Calculated properties

Formula; Symmetry; Case; observed; Functional; Remark; Result
Co4Ir3Ru; C2/m, No. 12; spins 120° spiral; -; DFT-LDA; doubtful; energy referenced to the solution from a parallel initial spin alignment 29.67 meV per Co atom
Fe2Y4Cd3; P2/m, No. 10; spins alternating (010) planes; -; hybrid DFT (HSE06); -; computed electronic band gap 0.0 eV
TlHF2; P63/mmc; -; -; hybrid DFT (HSE06); -; "c13 17.39 GPa; c33 32.03 GPa; c44 2.20 GPa; Voigt-Reuss-Hill Poisson ratio ν_VRH 0.416; longitudinal wave velocity of the polycrystalline aggregate 2.249 km/s"
MoCs4S4; P-43m, No. 215; -; -; MACE-MPA-0 (machine-learned potential); -; formation energy from the elements -0.9 eV atom⁻¹
D019 WCo3; P63/mmc; -; volume 11.69 Å³/atom (diffraction); hybrid DFT (HSE06); doubtful; atomic volume 12 Å³ per atom
Mg4RhPd2Ag; R-3m; +3% biaxial strain in the (11-20) plane; -; HSE03; -; density of electronic states g(E) within roughly 0.2 eV on either side of the Fermi level 0.373 states/eV per atom
Rh2Nb; Fd-3m, No. 227; -; -; hybrid DFT (HSE06); -; atomic volume 15 Å³ per atom
InAgLi2; F-43m, No. 216; -; -; vdW-DF-cx; -; "density of electronic states g(E) within roughly 0.2 eV on either side of the Fermi level 0.325 states/eV per atom; ⟨vF⟩ 10.30 10⁵ m/s; Voigt–Reuss–Hill shear modulus 22.06 GPa; E_Hill 57.82 GPa; c11 60.95 GPa; c12 45.83 GPa"
YLaBa8S10; P4, No. 75; -; -; DFT (PBEsol); -; density of electronic states g(E) within roughly 0.4 eV on either side of the Fermi level 0.253 states/eV per atom
VAg3SSe3; R3m, No. 160; -; -; HSE12s; -; bulk elastic modulus 19 GPa
TaNb3As2P2; Cm; +2.25% biaxial strain in the (001) plane; -; PET-OMat-S+D3(BJ) (machine-learned potential); -; atomic volume 17 Å³ per atom
NiPtIr12; P-1; on the lattice of NiPtCu12; -; N12; -; density of electronic states g(E) within roughly 0.4 eV on either side of the Fermi level 0.820 states/eV per atom
TiNiO3; R32, No. 155; R32 order with 88% unlike pairs; TiNiO3 (R-3): ordered moment 2.3 μB (for Ni, neutron diffraction); DFT (r2SCAN); not the ground state; "largest single-site spin moment (m_max) 1.630 μ_B; total energy minus that of the R-3 configuration in which 25% of pairs are unlike 37.62 meV atom⁻¹"
Ir4Mg2SrSi4; I-42m, No. 121; -1% uniaxial strain along [100]; -; vdW-DF-cx; -; density of electronic states g(E) within roughly 0.4 eV on either side of the Fermi level 0.380 states/eV per atom
GaY3Se4S2; P1, No. 1; +3.6% biaxial strain in the (001) plane; -; DFT (r2SCAN); -; computed Eg^dir 2.054 eV
TaCaO2; C2/m, No. 12; -; -; PET-OMat-S (machine-learned potential); -; elastic Debye temperature θD 415.9 K